Calculated properties

hexagonal close-packed titanium | DFT-r2SCAN | average DOS within approximately ±0.4 eV of the Fermi level 1.066 states/eV per atom | free-carrier plasma energy averaged over all directions 3.911 eV | ab-plane unscreened plasma frequency 3.853 eV | intraband plasma frequency ωp (E ∥ c) 4.023 eV | product of resistivity and electron mean free path, averaged over directions 12.04 10⁻¹⁶ Ω m² | ρλ figure of merit for basal-plane transport 12.99 10⁻¹⁶ Ω m² [lab value: plasma energy = 2.52 eV (Drude fit by eye to infrared optical constants)]
scandium mononitride (P63mc), at the lattice parameters of GaN | DFT-PBEsol | calculated smallest valence-to-conduction band gap at the same k-point 2.937 eV [lab value: unstrained ScN (rock-salt, Fm-3m): smallest direct gap = 2.1 eV]
B2PSb (P-4m2), P = 8 GPa | DFT (LDA) (remark: doubtful) | electron effective mass m* 0.31 m₀
dimagnesium silicate (Fd-3m), +1.6% [001] uniaxial strain | rigid-ion Morse (force field) | atomic volume 9.7 Å³/atom [lab value: unstrained Mg2SiO4 (Fd-3m): volume = 9.36 Å³/atom (diffraction)]